First-principles data

Calculations on NbZrW [Imma] with vdW-DF2 yield a mean atomic volume of 20.7 Å3/atom.

Calculations on Mg2Pb3S3Se2 [R-3m] (+2% biaxial strain in the (10-10) plane) with HSE06 hybrid DFT yield a mean atomic volume of 24.6 Å3/atom.

With rMS-RPBEl, we obtain for LuNbO₄ [No. 36] a mean atomic volume of 13.5 Å3/atom.

With HSE06 hybrid DFT, we obtain for Be5Se2Te3 [I-4m2] (at 12 GPa) a mean atomic volume of 17.6 Å3/atom.

With r2SCAN meta-GGA, we obtain for CsKRb₂Li₄Te₄ [No. 107] a mean atomic volume of 32.8 Å3/atom.

With DFT (PBEsol), we obtain for BaLaZn2Si2 [P-3m1] (-1% biaxial strain in the (0001) plane) a mean atomic volume of 23.4 Å3/atom.

Calculations on Ta₃Nb₃As₃Sb₂P [No. 5] (biaxially strained by -1.5% in the (001) plane) with HSE06 hybrid DFT yield a mean atomic volume of 17.7 Å3/atom.

With PET-OMat-S (machine-learned potential), we obtain for MgPt₂In [No. 25] a mean atomic volume of 17.2 Å3/atom.

Calculations on Zr₂S [No. 194] (uniaxially strained by -0.75% along [0001]) with HSE06 hybrid DFT yield a mean atomic volume of 20.1 Å3/atom.

In the lab, Ni2In3 (P-3m1) shows a volume of 17.65 Å³/atom (diffraction). With MACE-MPA-0 (machine-learned potential), we obtain for Ni₂In₃ [No. 164] a mean atomic volume of 18.3 Å3/atom.

With DFT (PBEsol), we obtain for In₄S₃ [No. 166] a mean atomic volume of 23.0 Å3/atom.

Calculations on CoNiAl₅ [No. 8] with MACE-MPA-0 (machine-learned potential) yield a mean atomic volume of 13.8 Å3/atom.

Experiment gives Sn (Fd-3m) a volume of 34.19 Å³/atom (diffraction). Calculations on α-Sn [Fd-3m] with PET-OMAD-S (machine-learned potential) yield a mean atomic volume of 34.8 Å3/atom.

With MACE-MPA-0 (machine-learned potential), we obtain for In₃BNP₃ [No. 8] a mean atomic volume of 20.2 Å3/atom.

Calculations on AgHg₂InTe₄ [No. 121] with HSE06 hybrid DFT yield a mean atomic volume of 34.8 Å3/atom.

Calculations on ZrZnAl₂ [No. 123] with DFT (PBEsol) yield a mean atomic volume of 16.4 Å3/atom.

Measurements on Ti2Sn (P63/mmc) find a volume of 17.81 Å³/atom (diffraction). Calculations on Ti2Sn [P63/mmc] with DFT-LDA yield a mean atomic volume of 17.2 Å3/atom.

Calculations on Ba₄CoCuAg₂N₂ [No. 139] with DFT (PBEsol) yield a mean atomic volume of 23.3 Å3/atom.

Measurements on unstrained MnNi3 (Pm-3m) find a volume of 11.60 Å³/atom (diffraction). With TM, we obtain for L12 MnNi3 [Pm-3m] (-1.6% biaxial strain in the (001) plane) a mean atomic volume of 10.8 Å3/atom.

Measurements on unstrained BaSi2 (P-3m1) find a volume of 25.20 Å³/atom (diffraction). With rMS-RPBEl, we obtain for trigonal BaSi₂ [No. 164] (uniaxially strained by -2.4% along [112̄0]) a mean atomic volume of 25.4 Å3/atom.

With BEEF-vdW, we obtain for ordered In₀.₅Al₀.₅Sb [No. 123] a mean atomic volume of 26.5 Å3/atom.

In experiments on unstrained AlAs (F-43m), the volume is 22.67 Å³/atom (diffraction). Calculations on AlAs [No. 136] (uniaxially strained by -3.6% along [110]) with PET-OMat-S (machine-learned potential) yield a mean atomic volume of 24.3 Å3/atom.

Measurements on unstrained Ni2B (I4/mcm) find a volume of 8.82 Å³/atom (diffraction). With PET-OMAD-S (machine-learned potential), we obtain for Ni2B [I4/mcm] (-1.2% uniaxial strain along [001]) a mean atomic volume of 8.4 Å3/atom.

With HSE06 hybrid DFT, we obtain for BaZnSbH [P3m1] a mean atomic volume of 23.6 Å3/atom.

With PET-OMAD-S (machine-learned potential), we obtain for TiNbW2N4 [Amm2] a mean atomic volume of 10.0 Å3/atom.

Calculations on AgAlGeS4 [I-4] with r2SCAN meta-GGA yield a mean atomic volume of 22.7 Å3/atom.

With DFT-LDA, we obtain for CuScSe₂ [No. 25] (pressurized to 0.5 GPa) a mean atomic volume of 21.8 Å3/atom.

With DFT (PBEsol), we obtain for ZnCrF₆ [No. 148] (uniaxially strained by +2.4% along [0001]) a mean atomic volume of 12.1 Å3/atom.

Measurements on unstrained BeO (P63mc) find a volume of 6.90 Å³/atom (diffraction). With r2SCAN meta-GGA, we obtain for alpha-BeO (biaxially strained by +2% in the (101̄0) plane) a mean atomic volume of 7.1 Å3/atom.

Experimentally, TiAg (P4/mmm) has a volume of 17.17 Å³/atom (diffraction). With DFT (PBEsol), we obtain for TiAg [No. 164] (4/4 SL) a mean atomic volume of 16.7 Å3/atom.

Calculations on TaPt₈ [No. 139] with HSE06 hybrid DFT yield a mean atomic volume of 15.3 Å3/atom.

With DFT (PBEsol), we obtain for ordered Si₀.₅Ge₀.₅O₂ [No. 9] (biaxially strained by -0.8% in the (001) plane) a mean atomic volume of 15.4 Å3/atom.